Crystal & Space group & expt. & Functional & Result \\
\hline
scheelite-type BaMoO4 & No. 88 & static permittivity 9.3 (ceramic, microwave frequency) & PBEsol & static εr 10 \\
europium indium phosphide Eu3In2P4 & No. 58 & volume 25.59 Å³/atom (90 K, diffraction) & r2SCAN0 & average volume per atom 26 Å3/atom \\